[HISS] Pt2Mo-type VNi2 [Immm]: average volume per atom = 10.8 A^3/atom [observed: volume 11.57 Å³/atom (diffraction)]
[HISS] Rh5Pb3 [Cmmm]: average volume per atom = 16.7 A^3/atom